{"compound": "ordered MgS0.5Se0.5", "space_group": "P3m1", "system": "(11-20) face, 10.4 Å thick", "method": "PET-OMAD-S (machine-learned potential)", "surface energy per unit area [J m⁻²]": 0.49}
{"compound": "ordered TaW0.5Mo0.5P2", "space_group": "Cm", "method": "optB88-vdW", "density of electronic states g(E) within roughly 0.4 eV on either side of the Fermi level [states/eV per atom]": 0.412}
{"compound": "Ti3MoAl8", "space_group": "Amm2", "system": "neutral C interstitial, 36-atom cell, from the pure elements", "method": "PET-OMat-S (machine-learned potential)", "defect formation energy [eV]": 0.25}
{"compound": "ZnCdTiSnO6", "space_group": "R3", "method": "PBEsol", "remark": "doubtful", "directionally averaged hole effective mass (harmonic mean) [m₀]": 2.198}
{"compound": "indium gallium aluminum arsenide (In2Ga3AlAs6)", "space_group": "C2", "method": "PBE+D3", "remark": "doubtful: it includes the strain energy of another functional's geometry", "formation enthalpy [eV/atom]": -0.33}
{"compound": "SiH", "space_group": "P-3m1", "system": "sheet, 1 layer", "method": "LDA", "VBM depth below vacuum [eV]": 5.23}
{"compound": "zircon (ZrSiO4)", "system": "(110) face, 9.4 Å thick", "method": "PBEsol", "surface energy per unit area [J m⁻²]": 1.27}
{"compound": "TaSiAs", "space_group": "P4/nmm", "system": "(100) face, 7.0 Å thick", "method": "r2SCAN+rVV10", "work function φ [eV]": 4.55}
{"compound": "Y6ScAlN8", "space_group": "C2/m", "system": "C substituting for N (site 3 of 4), 12.5% C", "method": "PBE", "M_tot per cell [Bohr magnetons]": 1, "maximum atom-resolved spin moment [Bohr magnetons]": 0.472}
{"compound": "ordered Sn0.1Si0.9", "space_group": "Cm", "system": "neutral Si monovacancy (VSi) (site 3 of 9), supercell size: 30 atoms, chemical potential limit: Sn-rich", "method": "MACE-MPA-0 (machine-learned potential)", "defect formation energy [eV]": 1.42}
{"compound": "ordered Ir2NiPdGe1.5Si2.5", "space_group": "Pm", "method": "PBEsol", "mean separation ⟨d⟩ between nickel and its 10 closest neighbors [angstrom]": 2.597, "mean separation ⟨d⟩ between palladium and its 10 closest neighbors [angstrom]": 2.646}
{"compound": "chalcopyrite copper aluminium ditelluride", "system": "(110) face, 8.6 Å thick", "method": "PBE", "surface energy per unit area [J m⁻²]": 0.32}
{"compound": "ordered Sn0.5Ge0.5O2", "space_group": "Cmmm", "system": "(010) face, 9.8 Å thick", "method": "LAK", "VBM depth below vacuum [eV]": 7.50}
{"compound": "Mn-Co-Pd compound MnCoPd2", "space_group": "Pmmm", "method": "PBE", "magnetic moment per atom [Bohr magnetons per atom]": 1.61}
{"compound": "InFe3O4Cl4", "system": "free-standing 2D crystal", "method": "PBE", "remark": "not the ground state; doubtful", "density of electronic states g(E) within roughly 0.4 eV on either side of the Fermi level [states/eV per atom]": 0.473, "spin polarisation near the Fermi level [%]": -45.44}
{"compound": "Ir-Ni compound IrNi3", "space_group": "R-3m", "method": "PBE", "cell volume per atom [Å³/atom]": 12.2}
{"compound": "4H-carborundum", "system": "Ga on the Si site (GaSi) (site 2 of 2), 1/16 substitution", "method": "PBE+D3", "energy of substitution [eV]": 2.54}
{"compound": "MnTiAsSb", "space_group": "P3m1", "method": "MACE-MPA-0 (machine-learned potential)", "remark": "without LO-TO splitting", "top zone-centre optical mode [cm-1]": 215}
{"compound": "SnPbSi4Ge6", "space_group": "Cm", "method": "PBE", "remark": "doubtful: so small a gap may close between the k-points", "calculated band gap [eV]": 0.05}
{"compound": "Ru-Cu-Al compound RuCuAl4", "space_group": "R-3m", "system": "neutral Cu on the Ru site (CuRu), 24-atom supercell, elemental reference states", "method": "PBE", "defect formation energy [eV]": 0.44}
{"compound": "10H-lead diiodide", "space_group": "P3m1", "system": "free-standing 2D crystal, 2 layers thick", "method": "HSE06@PBE", "conduction band minimum below the vacuum level [eV]": 3.65}
{"compound": "Ag", "space_group": "R-3m", "system": "(11-20) surface, 7.2 Å film", "method": "WC", "density of electronic states g(E) within roughly 0.2 eV on either side of the Fermi level [states/eV per atom]": 0.245}
{"compound": "corundum-type indium sesquioxide", "space_group": "R-3c", "system": "(0001) face, 4.9 Å thick", "method": "r2SCAN", "surface energy per unit area [J m⁻²]": 1.39}
{"compound": "copper (Cu)", "system": "(111) face, 16.4 Å thick", "method": "BLYP", "calculated band gap [eV]": 0.00, "experimental value": "bulk Cu (Fm-3m): band gap 0 eV (a metal, no gap)"}
{"compound": "GeSi6C", "space_group": "Pm", "system": "Sb on the Ge site (SbGe), 1/4 substitution", "method": "PBE", "density of electronic states g(E) within roughly 0.4 eV on either side of the Fermi level [states/eV per atom]": 0.148}
{"compound": "perovskite yttrium orthochromite", "system": "(100) face, 8.4 Å thick", "method": "PBE", "remark": "not the ground state", "mean nearest-neighbour distance [angstrom]": 1.998, "slab thickness between the outermost nuclei [angstrom]": 7.369, "minimum distance between any two atoms [angstrom]": 1.882}
{"compound": "GaAl5As4Sb2", "space_group": "P1", "system": "neutral As on the Al site (AsAl) (site 3 of 5), 24-atom supercell, elemental reference states", "method": "PBE+D3(BJ)", "remark": "doubtful: it includes the strain energy of another functional's geometry", "defect formation energy [eV]": 2.00}
{"compound": "delafossite silver indium oxide", "space_group": "R-3m", "system": "P on the O site (PO), 1/14 substitution", "method": "PBE+D3(BJ)", "M_tot per cell [Bohr magnetons]": 1, "maximum atom-resolved spin moment [Bohr magnetons]": 0.393}
{"compound": "FeB-type HfSi", "space_group": "Pnma", "system": "(100) surface, 6.8 Å film", "method": "PBEsol", "work function φ [eV]": 2.93}
{"compound": "ordered Mg0.25Cd0.75Te", "space_group": "P3m1", "system": "neutral Te monovacancy (VTe) (site 2 of 4), supercell of 32 atoms", "method": "PBE0@PBE", "calculated widest band gap in the vicinity of the Fermi level [eV]": 2.110, "calculated HOMO-LUMO gap [eV]": 2.110}
{"compound": "vacancy-ordered double perovskite Cs2PdI6", "method": "HSE03", "calculated HOMO-LUMO gap [eV]": 0.193}
{"compound": "yttrium scandium indium oxide (YScIn2O6)", "space_group": "R3", "method": "SevenNet-0 (machine-learned potential)", "energy of mixing ΔE_mix (reference states: ScInO3 and YInO3, both in space group R3c) [meV per atom]": 6.135}